According to DFT-PBEsol, MoZrLi2O6 (R3) (at 7.5 GPa) has a theoretical band gap Eg of 2.59 eV.
At the DFT (LDA) level, gallium phosphide shows a theoretical band gap Eg of 1.46 eV. When it is measured, the band gap is 2.26 eV (300 K).
According to r2SCAN+D3(BJ), Ga3InSe3S (P3m1) has a theoretical band gap Eg of 1.12 eV.
According to DFT-PBEsol, ordered Ge0.5Si0.5O2 (C2221) (+2% uniaxial strain along [001]) has a theoretical band gap Eg of 4.16 eV.
At the HSE06@PBE level, GaAl3N4 (Cm) (-0.5% biaxial strain in the (001) plane) shows a theoretical band gap Eg of 4.91 eV. In experiments on Al0.75Ga0.25N (alloy, wurtzite, P63mc), the band gap is 5.25 eV (film, 300 K, deep-UV photoluminescence).
At the HSE06@PBE level, rock-salt potassium bromide shows a theoretical band gap Eg of 5.52 eV. Experimentally, it has a band gap of 7.5 eV.
At the GW (G0W0@PBEsol) level, Al2GaScN4 (Pm) (+2.25% uniaxial strain along [010]) shows a theoretical band gap Eg of 4.11 eV.
At the DFT-PBEsol level, ordered PbS0.5Te0.5 (Pmm2) (+1.5% biaxial strain in the (100) plane) shows a theoretical band gap Eg of 0.25 eV.
At the GW (G0W0@PBE) level, cubic SrTiO3 (Pm-3m) (-4.5% biaxial strain in the (001) plane) shows a theoretical band gap Eg of 3.24 eV. When unstrained SrTiO3 (perovskite, Pm-3m) is measured, the band gap is 3.27 eV.
According to DFT-PBE, Al2Ga3P3Sb2 (R3m) has a theoretical band gap Eg of 0.00 eV.
According to DFT-PBE, HfMoN2F2 (P-4m2) has a theoretical band gap Eg of 0.00 eV.
According to DFT-HSE06, vacancy-ordered double perovskite cesium hexachlorotitanate has a theoretical band gap Eg of 3.58 eV. When Cs2TiCl6 (Fm-3m) is measured, the optical gap is 2.54 eV (film, optical absorption onset).
According to DFT-HSE06, MoMnP2 (P-6m2) (at 3 GPa) has a theoretical band gap Eg of 0.00 eV.
At the HSE06@PBE level, ordered In0.5Ga0.5S (P-6m2) (on the lattice of InGaSe2) shows a theoretical band gap Eg of 1.18 eV.
At the HSE06@PBE level, MoW2O9 (Cmmm) (-1% biaxial strain in the (010) plane) shows a theoretical band gap Eg of 1.84 eV.
According to GW (G0W0@LDA), ordered W0.5Mo0.5S2 (P-6m2) (+0.5% biaxial strain in the (0001) plane) has a theoretical band gap Eg of 1.27 eV. Measurements on unstrained W0.5Mo0.5S2 (alloy, P63/mmc) find a band gap of 1.4 eV (photoluminescence at ambient conditions).
According to DFT-PBEsol, A15 Cr3Pt (Pm-3n) (started as Pm-3n) has a theoretical band gap Eg of 0.00 eV.
According to HSE06@PBE, Mg3PH3 (Pm-3m) has a theoretical band gap Eg of 3.19 eV.
At the GFN1-xTB (tight binding) level, MoTiS2Se2 (P3m1) (-0.5% uniaxial strain along [1-100]) (remark: doubtful: it relaxed to a cell whose proportions differ from the given one's by over 8%) shows a theoretical band gap Eg of 0.06 eV.
According to GW (G0W0@LDA), Al2InP3 (P3m1) (at 8 GPa) has a theoretical band gap Eg of 1.68 eV.
According to PBE0@PBE, triclinic magnesium pyroborate has a theoretical band gap Eg of 7.73 eV.
According to LDA (VWN), PtHfS4 (P2/m) (-3.6% biaxial strain in the (100) plane) has a theoretical band gap Eg of 0.36 eV.
At the DFT-r2SCAN level, TaWTe4 (P-3m1) shows a theoretical band gap Eg of 0.00 eV.
At the HSE06@PBE level, a two-dimensional crystal of InBiSe3 shows a theoretical band gap Eg of 1.10 eV.
At the DFT-PBEsol level, Cd2AsI (R-3m) (+1% biaxial strain in the (10-10) plane) shows a theoretical band gap Eg of 0.00 eV.
At the HSE06@PBE level, CaF2 (P42/mnm) (+2.4% biaxial strain in the (001) plane) shows a theoretical band gap Eg of 8.87 eV. Experiment gives unstrained CaF2 (Fm-3m) a band gap of 12.1 eV (bulk).
According to PBE0, MnCdTe2 (Cmmm) (+2% biaxial strain in the (100) plane) has a theoretical band gap Eg of 0.00 eV. As measured, unstrained MnCdTe2 (alloy, F-43m) has a band gap of 2.2 eV (293 K, optical absorption edge).
According to GFN1-xTB (tight binding), GeSi4 (R3m) (-1.5% uniaxial strain along [11-20]) has a theoretical band gap Eg of 0.32 eV. In the lab, Si0.8Ge0.2 (alloy, amorphous) shows an optical gap of 1.62 eV (film, hydrogenated (a-Si1-xGex:H), glow discharge).
According to DFT (LDA), FePdNi (Imm2) (-3% uniaxial strain along [010]) has a theoretical band gap Eg of 0.00 eV.
At the DFT-r2SCAN level, BTO (Amm2) shows a theoretical band gap Eg of 2.62 eV. Experiment gives BaTiO3 (P4mm) a band gap of 3.25 eV.
At the r2SCAN0 level, TiZr2HfO8 (P-42m) (at 10 GPa) shows a theoretical band gap Eg of 6.25 eV.
At the DFT-HSE06 level, cubic calcium titanate (Pm-3m) shows a theoretical band gap Eg of 3.32 eV. Experimentally, CaTiO3 (Pnma) has a band gap of 3.62 eV.